Calculated properties

When In3As2Sb [I-4m2] is calculated with GGA-PBEsol, the E_form is -0.15 eV per atom.

We ran PBE+D3(BJ) on B2NP [Cmm2] and found that its hole conductivity effective mass (directional harmonic mean) is 0.464 m₀.

We ran r²SCAN on LuAu2In [Fm-3m] (+3% biaxial strain in the (001) plane) and found that its atomic volume is 20.6 Å³ per atom. Experiment gives unstrained LuAu2In (Fm-3m) a volume of 19.84 Å³/atom (diffraction).

When CuBr [Pa-3] (at 4 GPa) is calculated with HSE, the calculated smallest valence-to-conduction band gap at the same k-point is 1.860 eV. When CuBr (zincblende, F-43m) at ambient pressure is measured, the band gap is 3.07 eV (4 K, two-photon absorption).

We ran GGA-PBE on PbMgGe2N4 [Cm] (pressure: 2 GPa) and found that its calculated smallest valence-to-conduction band gap at the same k-point is 1.371 eV.

We ran CHGNet 0.3.0 (machine-learned potential) on WLi4O4 [I4/m] and found that its G_VRH is 17.72 GPa, its polycrystalline Young's modulus (Hill) is 46.82 GPa, its elastic constant C11 is 81.83 GPa, its elastic constant C12 is 38.89 GPa, its elastic constant C13 is 29.04 GPa and its elastic constant C33 is 50.79 GPa.

When chalcopyrite ZnGeAs2 [I-42d] (biaxially strained by +3% in the (001) plane) is calculated with SevenNet-l3i5 (machine-learned potential), the atomic volume is 24.1 Å³ per atom. Measurements on unstrained ZnGeAs2 (I-42d) find a volume of 22.40 Å³/atom (diffraction).

We ran PET-MAD-S 1.6+D3(BJ) (machine-learned potential) on TiSi2O6 [C2] (-1.6% biaxial strain in the (001) plane) and found that its energy relative to the unstrained structure is 1.420 meV per atom and its direction-averaged in-plane stress σip (positive for tension) is -1.047 GPa.